Simulation summary

| Compound | Space group | System | Theory | Remark | Result | observed |
|---|---|---|---|---|---|---|
| AgCu4As3S4 | Pm | +1.5% biaxial strain in the (001) plane | PET-MAD-S 1.6 (machine-learned potential) | - | E(ε) − E(0) 2.580 meV atom⁻¹; direction-averaged in-plane stress σip (positive for tension) 1.407 GPa | - |
| Sc2GaN3 | P-3m1 | -2.4% uniaxial strain along [11-20] | PBE0 | - | computed minimum direct energy gap 3.734 eV | - |
| Sn4SSe3 | Pmm2 | - | rev-vdW-DF2 | - | formation energy from the elements -0.5 eV/atom | - |
| FeCu4 | R-3m | - | GGA-PBE | - | average DOS within approximately ±0.2 eV of the Fermi level 0.517 states/eV per atom; electron spin polarization in an energy window around EF -35.21 %; highest spin moment of any atom 2.549 Bohr magnetons | - |
| ordered Ge0.25Si0.75 | R3m | -1% biaxial strain in the (0001) plane | DFT-LDA | without LO-TO splitting | maximum zone-center phonon frequency (no LO-TO splitting) 512 cm-1 | Ge0.25Si0.75 (diamond-type random alloy, Fd-3m): highest zone-centre phonon = 502 cm⁻¹ (film, 300 K, Raman scattering) |
| LaAgOS | P4/nmm | - | PET-MAD-S 1.6 (machine-learned potential) | without LO-TO splitting | maximum zone-center phonon frequency (no LO-TO splitting) 451 cm-1 | - |
| NaCa2Co3O6 | Fmmm | - | PBE+U | - | lattice parameter along the a axis 8.491 Å; lattice constant b 10.63 Å; unit-cell edge length c 13.04 Å | - |
| LaSc2S4I | P4/mmm | - | PET-OMAD-S (machine-learned potential) | - | bulk modulus B 50 GPa | - |
| NiCu2Al2 | R3m | - | SevenNet-l3i5 (machine-learned potential) | - | mean atomic volume 13 Å³/atom | - |
| fluorite-type ScH2 | Fm-3m | - | GGA-PBEsol | - | bulk modulus B 103 GPa | bulk modulus = 114 GPa |
| KScSn2O6 | P4/mmm | - | HSE | - | computed band gap 2.7 eV | - |
| wurtzite AlAs | P63mc | - | DFT-LDA | - | Debye temperature from elastic constants 389.3 K | AlAs (cubic, F-43m): Debye temperature = 417 K (300 K) |
| BaPbSn2S4 | C2/m | +0.5% biaxial strain in the (010) plane | PBEsol0 | - | computed minimum direct energy gap 2.000 eV | - |
| Sr2ZrRuO6 | I4/m | at 3 GPa | GGA-PBEsol | - | net spin moment 0.2 μ_B/atom | - |
| TaC | P-6m2 | on the lattice of TaN | GGA-PBEsol | - | average DOS within approximately ±0.2 eV of the Fermi level 0.716 states/eV per atom; avg. Fermi velocity vF 4.185 10⁵ m/s | - |
| LiPdGa2 | Fm-3m | - | WC | - | mean atomic volume 14 Å³/atom | volume = 13.87 Å³/atom (diffraction) |
| AlInN2 | R-3m | - | GGA-PBEsol | - | single-crystal elastic constant C33 469.3 GPa; single-crystal elastic constant C44 121.6 GPa; Voigt-Reuss-Hill Poisson ratio ν_VRH 0.240; speed of sound (longitudinal, polycrystalline) 7.638 km s⁻¹; vt (polycrystal) 4.465 km s⁻¹; Debye temperature from elastic constants 674.9 K | - |
| Cs2CaZnBr6 | Fm-3m | - | GGA-PBE | - | ρ 4.101 g/cc; mean nearest-neighbour distance 2.942 Å; lattice parameter along the a axis 11.13 Å; average nearest-neighbor distance at the 6-coordinate Ca site 2.900 Å | - |
| 4H diamond (C) | P63/mmc | +1.6% uniaxial strain along [0001] | GW (G0W0@PBEsol) | - | computed band gap 5.9 eV | unstrained C (phase not stated): band gap = 5.5 eV (293 K, insulating carbon) |
| antifluorite Mg2Si | - | - | GGA-PBEsol | - | mean atomic volume 21 Å³/atom | volume = 21.34 Å³/atom (diffraction) |
| high quartz (SiO2) | - | - | AM05 | doubtful | directionally averaged hole effective mass (harmonic mean) 3.008 mₑ | - |
| Mn | Im-3m | - | WC | not the ground state | net spin moment 0.8 μ_B/atom | - |
| Ba2SrSn3O9 | P4/mmm | - | GGA-PBE | - | ρ 6.617 g/cc; mean nearest-neighbour distance 2.246 Å; lattice parameter along the a axis 4.163 Å; unit-cell edge length c 12.49 Å; average distance from the Sn site to the atoms in its nearest-neighbour shell 2.079 Å | - |
| SnGeSi2O8 | Pmmm | +0.8% uniaxial strain along [010] | HSE06@PBE | - | computed band gap 4.2 eV | - |
| AlBN2 | P-6m2 | - | PBE+D3(BJ) | without LO-TO splitting | maximum zone-center phonon frequency (no LO-TO splitting) 1232 cm-1 | - |
| Ba2H6CoO6 | P21/c | +2.4% biaxial strain in the (010) plane | SevenNet-l3i5 (machine-learned potential) | - | mean atomic volume 11 Å³/atom | unstrained Ba2H6CoO6 (P21/c): volume = 10.73 Å³/atom (298 K, diffraction) |
| HfSe2 | - | atomically thin sheet | GGA-PBE | - | average in-plane Young's modulus of the sheet 65.45 N/m | - |
| CaHBr | P63/mmc | - | GGA-PBE | - | ρ 3.437 g/cc; mean nearest-neighbour distance 2.560 Å; lattice parameter along the a axis 3.921 Å; unit-cell edge length c 8.781 Å; average nearest-neighbor distance at the 12-coordinate Br site 3.153 Å | CaHBr (PbFCl type, P4/nmm): density = 3.41 g/cm³ |
| TaGeSi | I4mm | +2% uniaxial strain along [110], other dimensions held | PET-OMat-S (machine-learned potential) | - | E(ε) − E(0) 6.350 meV atom⁻¹; uniaxial stress (tension positive) 6.322 GPa | - |
| alpha-GeSe | - | -1.5% uniaxial strain along [001] | PBE0@PBE | - | computed band gap 1.7 eV | unstrained GeSe (Pnma): band gap = 1.2 eV (optical) |
| B1 NaBr | - | - | r²SCAN | - | ρ 3.248 g/cc; mean nearest-neighbour distance 2.974 Å; lattice parameter along the a axis 5.948 Å; average nearest-neighbor distance at the 6-coordinate Na site 2.974 Å | density = 3.2 g/cm³ (NaCl structure), a = 5.96 Å (rock-salt (B1), 298 K) |
| ordered SnS0.75Te0.25 | R-3m | - | PET-OMAD-S (machine-learned potential) | - | formation energy from the elements -0.4 eV/atom | - |